Computed values

compound; space group; method; shear modulus [GPa]; tensile modulus [GPa]; experimental value
monoclinic Ag-Zn compound Ag2Zn3; C2/m, no. 12; r²SCAN+rVV10; 29; 81; -
triclinic CaAl2Ge2O8; P-1, no. 2; r²SCAN+rVV10; 34; 90; -
rhombohedral InSnTe3 (indium tin telluride); R-3, no. 148; r²SCAN+rVV10; 13; 34; -
monoclinic Gd4Te7 (gadolinium telluride); P2, no. 3; r²SCAN+rVV10; 31; 79; -
trigonal platinum ditelluride (PtTe2); P-3m1, no. 164; r²SCAN+rVV10; 35; 87; -
rhombohedral BaIn2I6 (barium indium iodide); R3, no. 146; r²SCAN+rVV10; 4; 11; -
rhombohedral Pr3TbO6 (praseodymium terbium oxide); R-3, no. 148; DFT-r2SCAN; 51; 136; -
orthorhombic Zn2NBr; Pna2_1, no. 33; DFT-r2SCAN; 24; 63; -
tetragonal BaBe2N2 (barium beryllium nitride); I4/mcm, no. 140; DFT-r2SCAN; 64; 159; -
tetragonal CaNiBN; P4/nmm, no. 129; DFT-r2SCAN; 81; 204; -
monoclinic Ag2SiS3; Cc, no. 9; DFT-r2SCAN; 14; 39; -
rhombohedral Sc2SbS; R-3m, no. 166; r²SCAN+rVV10; 55; 135; -
orthorhombic Cu2SiTe2S; Cmc2_1, no. 36; DFT-r2SCAN; 30; 79; -
MnCr2S4; C2/m; DFT-r2SCAN; 45; 112; -
monoclinic cobalt(III) phosphate (CoPO4); Cc, no. 9; r²SCAN+U; 12; 29; -
orthorhombic Sm-Rh-Al compound Sm3Rh3Al; Cmcm, no. 63; DFT-r2SCAN; 25; 70; -
double perovskite Ca2ScSbO6; -; DFT-r2SCAN; 95; 239; -
zavaritskite (bismuth oxyfluoride); -; DFT-r2SCAN; 33; 88; -
Sb2Te2S; R-3m; r²SCAN+D4; 18; 45; -
hexagonal KZnAs (potassium zinc arsenide); P6_3/mmc, no. 194; DFT-r2SCAN; 26; 64; -
rhombohedral BaSn(BO3)2; R-3, no. 148; DFT-r2SCAN; 43; 114; -
orthorhombic HfTcB2 (hafnium technetium boride); Pnma, no. 62; DFT-r2SCAN; 140; 356; -
orthorhombic Y-Mg-In compound YMg2In3; Cmmm, no. 65; DFT-r2SCAN; 36; 90; -
tetragonal Ni-Rh-Ga compound NiRh2Ga3; P4/mmm, no. 123; DFT-r2SCAN; 59; 161; -
tetragonal NbV2S (niobium vanadium sulfide); I-42m, no. 121; DFT-r2SCAN; 97; 251; -
orthorhombic Ca-Ni-Al compound Ca3Ni3Al; Cmcm, no. 63; DFT-r2SCAN; 29; 75; -
cubic ErCu6O8Cl; Fm-3m, no. 225; r²SCAN+U; 55; 148; -
orthorhombic Zr3RhN (zirconium rhodium nitride); Cmcm, no. 63; DFT-r2SCAN; 76; 198; -
orthorhombic Ti4NiC2 (titanium nickel carbide); Cmcm, no. 63; DFT-r2SCAN; 116; 290; -
o-zirconium(IV) nitride; -; DFT-r2SCAN; 97; 250; Zr3N4 (Pnma): Young's modulus 171.5 GPa (film, mean of five paired hardness and modulus readings)
monoclinic Ca9Fe2N8 (calcium iron nitride); C2/m, no. 12; DFT-r2SCAN; 36; 89; -
tetragonal Ta-Ga compound Ta2Ga; I4/mcm, no. 140; DFT-r2SCAN; 132; 325; -